Computed values

With r2SCAN, we obtain for BaAgAl₆ in P4/mmm, no. 123 (keeping the BaAgZn₆ lattice) a mean nearest-neighbour distance of 2.716 Å and a ⟨d⟩ from the Al site to its 5 NNs of 2.648 Å. With vdW-DF3-opt2, we obtain for CsPb₂F₅ in I4/mmm, no. 139 a modulus of rigidity (Hill average) of 8.77 GPa, an isotropic Young's modulus in the Voigt–Reuss–Hill (VRH) scheme of 24.10 GPa, an elastic constant C11 of 91.19 GPa, an elastic constant C12 of 43.70 GPa and an elastic constant C13 of 7.42 GPa. With HSE06, we obtain for Ga2In2P3As in I-4m2 a total energy with respect to the Cmm2-ordered phase of 12.45 meV per atom. Calculations on Mo₂WIn₃O₁₂ in C2/m, no. 12 with SevenNet-l3i5 (machine-learned potential) yield a bulk modulus of 172 GPa. With MACE-MPA-0 (machine-learned potential), we obtain for Cu₃BiS₄ in P4̄3m, no. 215 a formation energy from the elements of -0.2 eV/atom. With PBEsol, we obtain for MnFeZrGe2 in I-4m2 a lattice parameter along the a axis of 3.745 Å, a unit-cell edge length c of 10.54 Å, a D_calc of 7.807 g/cm3, a mean nearest-neighbour distance of 2.464 Å, a minimum distance from Fe to its nearest neighbors of 2.352 Å and a maximum first-shell Fe–neighbour separation r_max of 2.648 Å. With PBEsol, we obtain for Fe₂PtNi₉ in Cmmm, no. 65 (+1.5% strain applied along the [001] axis) an electronic density of states near the Fermi level (within about 0.4 eV) of 1.104 states/eV per atom, a spin polarization near the Fermi level of -50.35 %, a maximum site-projected spin moment of 2.825 μB, an E_strain of 1.275 meV per atom and an axial stress under uniaxial loading (tensile positive) of 2.481 GPa. With r2SCAN, we obtain for Ca₂Pt₂GaSn₃ in Cm, no. 8 (1 GPa) a lattice parameter along the a axis of 10.75 Å, a b of 4.382 Å, a unit-cell edge length c of 7.327 Å, a D_calc of 8.625 g/cm3, a mean nearest-neighbour distance of 2.775 Å and a minimum distance from Ca to its nearest neighbors of 2.954 Å. With DSH, we obtain for NaRhS₂ in R3̄m, no. 166 a calculated Eg (direct) of 2.519 eV. With HSE06, we obtain for YCrPt₆ in P4/mmm, no. 123 a magnetic moment of 0.3 μB per atom. With HSE06, we obtain for Ca₃N₂ in P3̄m1, no. 164 a formation energy from the elements of -0.7 eV/atom. Measurements on Ca3N2 (Ia-3) find a formation enthalpy of -431 kJ/mol, or -0.893 eV/atom (298 K, Barin thermochemical tables). Calculations on TaMo₂BC in Pmc2₁, no. 26 with LDA (remark: doubtful: it includes the strain energy of another functional's geometry) yield a formation energy from the elements of -0.1 eV/atom.